formula	symmetry	case	theory	result	expt.
RuTeS	No. 61	(0 1 0) facet	DFT (r2SCAN)	surface energy 0.89 J/m2	-
Ca3Sn2O7	No. 36	sodium at the calcium position	the study of a defect (r2SCAN, against HSE06's band edges, with one trapped carrier's self-interaction removed)	defect's formation energy in mid-gap, under the growth that favours it 0.75 eV	-
Ca2ZnN2	No. 139	-	HSEsol	formation energy -0.76 eV/atom	formation enthalpy = -378.9 kJ/mol (powder, high-temperature oxide melt drop solution calorimetry)
HgZn2Si3As6	No. 43	-	DFT (r2SCAN)	magnetic moment 0.00 μB/atom	-